With HSE06, we obtain for PbO in Cmce a calculated VBM–CBM gap of 2.55 eV. Measurements on PbO (phase not stated) find a band gap of 2.0 eV. With r2SCAN, we obtain for Ca10Si6F in I-42m a calculated VBM–CBM gap of 0.00 eV. With HSE06, we obtain for MgZn2O3 in P-3m1 a calculated VBM–CBM gap of 3.76 eV. As measured, MgZn2O3 (alloy, P63mc) has a band gap of 3.99 eV (film, optical transmission). Calculations on SrEuSi2N4 in I-4 with HSE06 yield a calculated VBM–CBM gap of 3.14 eV. With HSE06, we obtain for Ca12Co7FeO24 in P2 a calculated VBM–CBM gap of 2.59 eV. With HSE06, we obtain for K4Br3Cl in Pm-3m a calculated VBM–CBM gap of 5.85 eV. With GW (G₀W₀@r²SCAN), we obtain for YBi2O4Br in P4/mmm a calculated VBM–CBM gap of 2.73 eV. With r2SCAN, we obtain for MnNi2Ir in I-4m2 a calculated VBM–CBM gap of 0.00 eV. Calculations on C12H8Br2O2S in C2/c with HSE06 yield a calculated VBM–CBM gap of 4.32 eV. With HSE06, we obtain for Rb2KCaBr5 in Immm a calculated VBM–CBM gap of 4.85 eV. Calculations on Hf2NiSi in P21/m with r2SCAN yield a calculated VBM–CBM gap of 0.00 eV. Calculations on GeBrF in P21/m with HSE06 yield a calculated VBM–CBM gap of 3.30 eV. Calculations on LiBaCeSe3 in Cmcm with HSE06 yield a calculated VBM–CBM gap of 2.47 eV. With HSE06, we obtain for Ba2NiUO6 in Fm-3m a calculated VBM–CBM gap of 3.24 eV. Calculations on Rb3Ca2PbF9 in P-3m1 with HSE06 yield a calculated VBM–CBM gap of 6.40 eV. With HSE06, we obtain for GdY3S6 in P21/m a calculated VBM–CBM gap of 1.85 eV.